Simulation summary

PBE predicts that CaF2 [P42/mnm] has an a of 5.236 Å, a lattice parameter c of 3.584 Å, a density ρ of 2.639 g/cm3, a mean nearest-neighbor separation of 2.274 Å, a minimum first-shell coordination distance d_min of Ca of 2.274 Å and a d_max from Ca to its first coordination shell of 2.291 Å. When CaF2 (Fm-3m) is measured, the density is 3.179 g/cm³ (single crystal, 298 K).
PBE+D3(BJ) gives Cd2SnZnO4 [Amm2] (P = 8 GPa) (remark: doubtful) an a of 4.334 Å, a lattice parameter c of 6.888 Å and a d_max from O to its first coordination shell of 2.310 Å.
PBE gives ZrMoO5 [Pm] (-0.5% isotropic strain within the (010) plane) an a of 3.955 Å, a length of lattice vector b of 3.799 Å, a lattice parameter c of 6.559 Å, a density ρ of 4.552 g/cm3, a mean nearest-neighbor separation of 1.890 Å and a minimum first-shell coordination distance d_min of Mo of 1.771 Å.
PBE predicts that Zr3Te2S [R32] (+0.8% isotropic strain within the (0001) plane) has an a of 6.439 Å, a lattice parameter c of 11.18 Å, a density ρ of 6.963 g/cm3, a mean nearest-neighbor separation of 2.813 Å, a minimum first-shell coordination distance d_min of Zr of 2.793 Å and a d_max from Zr to its first coordination shell of 2.890 Å.
PBE+U gives GdMoO4Br [P-1] an a of 7.082 Å, a length of lattice vector b of 7.407 Å and a lattice parameter c of 11.05 Å.
r2SCAN gives HfNbTi2O8 [Pmmm] an a of 3.063 Å, a length of lattice vector b of 6.620 Å, a lattice parameter c of 6.713 Å, a density ρ of 6.040 g/cm3, a mean nearest-neighbor separation of 2.002 Å and a minimum first-shell coordination distance d_min of O of 1.965 Å.
PBEsol predicts that SrInGe [Pnma] ([100] axis strained uniaxially by +1%) has an a of 7.584 Å, a length of lattice vector b of 4.457 Å, a lattice parameter c of 9.349 Å, a density ρ of 5.782 g/cm3, a mean nearest-neighbor separation of 2.950 Å and a minimum first-shell coordination distance d_min of Sr of 3.233 Å.
rVV10 gives AlB3N4 [Amm2] (P = 1 GPa) an a of 2.650 Å, a length of lattice vector b of 12.77 Å, a lattice parameter c of 9.425 Å, a density ρ of 2.404 g/cm3, a mean nearest-neighbor separation of 1.517 Å and a minimum first-shell coordination distance d_min of N of 1.366 Å.
r2SCAN predicts that TiRuNi2Si8 [P2/m] (P = 2 GPa) has an a of 6.230 Å, a length of lattice vector b of 3.752 Å, a lattice parameter c of 7.475 Å, a density ρ of 4.835 g/cm3, a mean nearest-neighbor separation of 2.331 Å and a minimum first-shell coordination distance d_min of Ru of 2.470 Å.
PBEsol predicts that hcp Co (P = 10 GPa) has an a of 2.427 Å, a lattice parameter c of 3.919 Å, a density ρ of 9.793 g/cm3, a mean nearest-neighbor separation of 2.409 Å, a minimum first-shell coordination distance d_min of Co of 2.409 Å and a d_max from Co to its first coordination shell of 2.427 Å. In experiments on Co (hcp, P63/mmc) at ambient pressure, a = 2.506, c = 4.069 Å. In experiments on Co (hexagonal, P63/mmc) at ambient pressure, the density is 8.86 g/cm³ (single crystal, 298 K).
PBEsol predicts that spinel Cr3O4 [Fd-3m] (P = 8 GPa) has an a of 8.199 Å, a density ρ of 5.302 g/cm3, a mean nearest-neighbor separation of 1.943 Å and a mean distance between the Cr site and its first-shell neighbors of 1.955 Å.
PBE gives GaAlSbBi [P3m1] (-1.5% isotropic strain within the (0001) plane) an a of 4.394 Å, a lattice parameter c of 7.401 Å, a density ρ of 5.737 g/cm3, a mean nearest-neighbor separation of 2.707 Å, a minimum first-shell coordination distance d_min of Bi of 2.728 Å and a d_max from Bi to its first coordination shell of 2.780 Å.
PBEsol gives GeSi2C2Sn [Cm] ([001] axis strained uniaxially by -3%) an a of 11.44 Å, a length of lattice vector b of 3.486 Å, a lattice parameter c of 4.911 Å, a density ρ of 5.036 g/cm3, a mean nearest-neighbor separation of 2.013 Å and a minimum first-shell coordination distance d_min of Si of 1.882 Å.
rev-vdW-DF2 gives PtSeTe [P3m1] an a of 3.940 Å, a lattice parameter c of 5.047 Å, a density ρ of 9.831 g/cm3, a mean nearest-neighbor separation of 2.625 Å, a minimum first-shell coordination distance d_min of Se of 2.603 Å and a d_max from Se to its first coordination shell of 2.603 Å.
PBEsol gives PbSiS3 [R3c] ([0001] axis strained uniaxially by -1%) an a of 6.612 Å, a lattice parameter c of 21.05 Å, a density ρ of 4.145 g/cm3, a mean nearest-neighbor separation of 2.218 Å, a minimum first-shell coordination distance d_min of S of 2.047 Å and a d_max from S to its first coordination shell of 2.047 Å.
PBE predicts that ScInN2 [Cm] ([010] axis strained uniaxially by -1.5%) has an a of 16.88 Å, a length of lattice vector b of 3.228 Å, a lattice parameter c of 5.688 Å, a density ρ of 6.393 g/cm3, a mean nearest-neighbor separation of 2.268 Å and a minimum first-shell coordination distance d_min of In of 2.314 Å.
PBE predicts that γ-KNO3 has an a of 5.522 Å, a lattice parameter c of 9.427 Å, a density ρ of 2.023 g/cm3 and a mean nearest-neighbor separation of 1.587 Å. Measurements on KNO3 (R3m) find a = 5.433, c = 8.825 Å (123 K, diffraction). Measurements on KNO3 (Pnma) find a density of 2.105 g/cm³.
PBEsol gives WMoN2 [Pmc21] (-1.6% isotropic strain within the (010) plane) an a of 2.792 Å, a length of lattice vector b of 5.007 Å, a lattice parameter c of 5.582 Å, a density ρ of 13.10 g/cm3, a mean nearest-neighbor separation of 2.134 Å and a minimum first-shell coordination distance d_min of W of 2.127 Å.
PBE gives HfO2 [P42/nmc] an a of 3.589 Å, a lattice parameter c of 5.229 Å, a density ρ of 10.38 g/cm3, a mean nearest-neighbor separation of 2.064 Å, a minimum first-shell coordination distance d_min of Hf of 2.064 Å and a d_max from Hf to its first coordination shell of 2.064 Å. When HfO2 (phase not stated) is measured, the density is 10.2 g/cm³.
PBE gives Hf2Zr2C3N [R3m] an a of 3.293 Å, a lattice parameter c of 32.22 Å, a density ρ of 9.704 g/cm3, a mean nearest-neighbor separation of 2.298 Å, a minimum first-shell coordination distance d_min of Zr of 2.285 Å and a d_max from Zr to its first coordination shell of 2.371 Å.
PBEsol predicts that CuGa2SiN4 [P-6m2] (+0.75% isotropic strain within the (0001) plane) has an a of 3.213 Å, a lattice parameter c of 9.301 Å, a density ρ of 5.733 g/cm3, a mean nearest-neighbor separation of 1.902 Å, a minimum first-shell coordination distance d_min of N of 1.855 Å and a d_max from N to its first coordination shell of 1.951 Å.
PBEsol predicts that Pb3S2Se [I4/mmm] has an a of 4.225 Å, a lattice parameter c of 17.90 Å, a density ρ of 7.946 g/cm3, a mean nearest-neighbor separation of 2.947 Å, a minimum first-shell coordination distance d_min of Se of 2.988 Å and a d_max from Se to its first coordination shell of 3.042 Å.
PBEsol predicts that FeB-type TiSi [Pnma] (+2% isotropic strain within the (100) plane) has an a of 6.348 Å, a length of lattice vector b of 3.694 Å, a lattice parameter c of 5.064 Å, a density ρ of 4.249 g/cm3, a mean nearest-neighbor separation of 2.498 Å and a minimum first-shell coordination distance d_min of Si of 2.423 Å. In the lab, TiSi (Pnma) shows a = 6.55, b = 3.64, c = 4.99 Å (published cell of synthetic TiSi, on the paper's own axes). In the lab, unstrained TiSi (FeB type, Pnma) shows a density of 4.34 g/cm³.
PBE gives InGaN2 [R-3m] an a of 3.177 Å, a lattice parameter c of 15.64 Å, a density ρ of 7.744 g/cm3 and a mean nearest-neighbor separation of 2.217 Å.